First-principles data

formula; symmetry; case; theory; remark; result; lab value
Sc3Pd2Ni; P4/mmm, tetragonal; uniaxial [110] strain of -1%; HSE06; -; "N(E) within ~0.2 eV of EF 0.488 states/eV per atom; energy difference ΔE with respect to the unstrained lattice 0.616 meV atom⁻¹; applied uniaxial stress (σ > 0 for tension) -1.289 GPa"; -
Se2S; C2, monoclinic; -0.5% equibiaxial strain in (010); HSE06+D3; without LO-TO splitting; highest phonon wavenumber at q = 0 (without LO–TO splitting) 374 cm⁻¹; -
AlIn5SbAs5; P1, triclinic; -; PBEsol; -; E_f -0.1 eV/atom; -
B19 TiAu; Pmma; -3% biaxial strain in the (100) plane, other dimensions held; PBEsol; -; "N(E) within ~0.2 eV of EF 0.952 states/eV per atom; mean Fermi velocity ⟨vF⟩ 3.310 10⁵ m/s; spin polarization near EF 8.90 %; largest atomic spin magnetic moment 0.310 μB; energy difference ΔE with respect to the unstrained lattice 36.90 meV atom⁻¹; average of the two in-plane principal stresses (tension taken as positive) -13.27 GPa"; TiAu (Pmma): ordered moment = 0.15 μB (for Ti, at 2 K, by neutron diffraction, on a polycrystal)
Ta3MoRu4Au4; Imm2; -; r²SCAN; -; mean interatomic distance between molybdenum and its 14 nearest neighbouring atoms 2.934 Å; -
TiSi2C3; Imm2, orthorhombic; -; LDA; doubtful; hole effective mass (harmonic mean over directions) 1.412 m0; -
Sc4Al3InO12; P-1, triclinic; -; HSE06; -; E_f -3.2 eV/atom; -
CsAuSe; Cmcm, orthorhombic; -; PBEsol; -; hole effective mass (harmonic mean over directions) 0.751 m0; -
vacancy-ordered double perovskite Cs2ZrBr6; Fm-3m, cubic; -; HSE06; -; calculated bandgap 3.9 eV; Cs2ZrBr6 (Fm-3m): optical gap = 3.76 eV (nanostructure, UV-visible absorption onset)
BaLaPd2As2; P-3m1, trigonal; -; PET-OMat-S (machine-learned potential); -; "C44 23.45 GPa; VRH Poisson's ratio 0.340; isotropic aggregate VP 3.805 km/s; shear sound speed (polycrystalline) 1.872 km/s; θD from elastic constants 214.6 K"; -
Sc2O2BrI; P4mm; -; PET-OMat-S+D3(BJ) (machine-learned potential); -; "C44 3.31 GPa; VRH Poisson's ratio 0.332"; -
RbLaSe2; R-3m, rhombohedral; -; LDA; -; hole effective mass (harmonic mean over directions) 0.584 m0; -
Sr3In2SnGe; Imm2, orthorhombic; -; PBEsol; without LO-TO splitting; highest phonon wavenumber at q = 0 (without LO–TO splitting) 194 cm⁻¹; -
YCo2Zn; R3m, rhombohedral; -; r²SCAN; "doubtful; without LO-TO splitting"; highest phonon wavenumber at q = 0 (without LO–TO splitting) 286 cm⁻¹; -
TaMnIr2; P4/mmm, tetragonal; -; optB88-vdW; -; calculated bandgap 0.0 eV; -
ZrNi2Cu; P4/mmm; on the lattice of TiNi2Cu; PBEsol; -; "N(E) within ~0.2 eV of EF 0.368 states/eV per atom; mean Fermi velocity ⟨vF⟩ 4.165 10⁵ m/s; Drude ħω_p (rms average over x, y and z) 4.113 eV; in-plane Drude plasma frequency 4.533 eV; ωp ∥ c 3.110 eV; orientationally averaged ρλ figure of merit 14.96 10⁻¹⁶ Ω m²"; -
Ga2Br4ICl; Cm, monoclinic; -; HSE06+D3; -; calculated min. direct gap 3.411 eV; -
Sn3TaC; Pm-3m, cubic; -; HISS; -; calculated bandgap 0.0 eV; -
RbK2ReO4; I-4, tetragonal; under 15 GPa pressure; r²SCAN; -; "lowest q = 0 optical phonon frequency ν_opt (minus sign if imaginary) 103.8 cm⁻¹; direction-averaged optical dielectric constant 3.429; polarization-averaged long-wavelength refractive index 1.852; ne − no -0.141"; -
Cd5S3Te2; I-4m2; -; rev-vdW-DF2; -; electron band mass 0.05 m0; -
Mg2Ta2O7; C2/m, monoclinic; -; HSE06; -; "shear sound speed (polycrystalline) 2.334 km/s; θD from elastic constants 328.4 K"; -
WPt2SSe5; P3m1, trigonal; -; r²SCAN+rVV10; -; lowest q = 0 optical phonon frequency ν_opt (minus sign if imaginary) 19.36 cm⁻¹; -
Pt3Ni2Ag; P4/mmm, tetragonal; -; EAM (force field); -; "polycrystalline shear modulus in the Voigt-Reuss-Hill approximation 51.00 GPa; Young's modulus E in the Hill approximation 140.3 GPa; C11 294.4 GPa; C12 135.4 GPa; C13 165.4 GPa; C33 195.5 GPa"; -
SnPbTe2; R-3m; -; WC; -; calculated min. direct gap 0.314 eV; -
Ta2Al3Sn; Fmmm; -; LDA; -; N(E) within ~0.2 eV of EF 0.348 states/eV per atom; -
MgCN2; R-3m, rhombohedral; +1% biaxial strain in (11-20), no Poisson relaxation; HSE06; -; calculated bandgap 5.1 eV; -
In4GaSb5; I-4, tetragonal; -; PET-MAD-S 1.6 (machine-learned potential); -; E_f -0.2 eV/atom; -
Ti3Zn2Sn; P4/mmm, tetragonal; -; r²SCAN; -; E_f -0.2 eV/atom; -
Ti2Pt2GeSi; R3m, rhombohedral; -3% biaxial strain in (0001), no Poisson relaxation; PBEsol; without LO-TO splitting; highest phonon wavenumber at q = 0 (without LO–TO splitting) 353 cm⁻¹; -
HRhS2; Pmn21, orthorhombic; -; HSE06+D3; -; lowest q = 0 optical phonon frequency ν_opt (minus sign if imaginary) 97.78 cm⁻¹; -
YAlCO; R-3m, rhombohedral; -; LDA; -; hole effective mass (harmonic mean over directions) 0.408 m0; -
1T-HfSe2; P-3m1; -2% uniaxial strain along [0001]; HSE06+D3(BJ); -; calculated min. direct gap 2.112 eV; unstrained HfSe2 (1T, P-3m1): smallest direct gap = 2.02 eV (reflectivity)